Calculated properties

PET-OMAD-S+D3(BJ) (machine-learned potential) gives In2Ga2S3Te (Cm, #8) a cell volume per atom of 25.0 Å³/atom.
DFT-PBE predicts that Cd2Zn4S3Te2Se (Cm, #8) has a cell volume per atom of 25.6 Å³/atom.
DFT-PBE gives In3Ga2Te3Se2 (C2/m, #12) a cell volume per atom of 27.2 Å³/atom.
PET-MAD-S 1.6+D3(BJ) (machine-learned potential) predicts that LiAgIn2S4 (C2, #5) has a cell volume per atom of 23.2 Å³/atom.
PET-MAD-S 1.6 (machine-learned potential) predicts that NiAs-type MoN (P6_3/mmc, #194) has a cell volume per atom of 10.0 Å³/atom. In the lab, MoN (P63mc) shows a volume of 10.01 Å³/atom (diffraction).
DFT-PBE gives Al2NP (R-3m, #166) a cell volume per atom of 12.1 Å³/atom.
PET-OMat-S (machine-learned potential) gives KHgSb (P-6m2, #187) a cell volume per atom of 36.9 Å³/atom.
DFT-PBEsol predicts that Co3NiH4 (Pm-3m) has a cell volume per atom of 6.2 Å³/atom.